DFT results

At the TASK level, BaGeO3 (Amm2) shows a harmonic mean of the directional hole effective masses of 1.408 m0.
According to revTPSS, Ge3C (P3m1) (remark: doubtful: it includes the strain energy of another functional's geometry) has an enthalpy of formation of 0.5 eV/atom.
At the DFT (LDA) level, Hg₂SeS (P4̄m2) (under biaxial strain of -1.2% in the (100) plane) shows a frequency of the lowest Γ-point optical mode (negative values denote imaginary frequencies) of 18.21 cm⁻¹.
At the DFT (LDA) level, wurtzite silicon carbide (under biaxial strain of -0.75% in the (0001) plane) (remark: without LO-TO splitting) shows a highest optical phonon frequency at Γ of 859 cm⁻¹. When unstrained SiC (3C (zinc blende), F-43m) is measured, the highest zone-centre phonon is 797.5 cm⁻¹ (292 K, FTIR reflectance).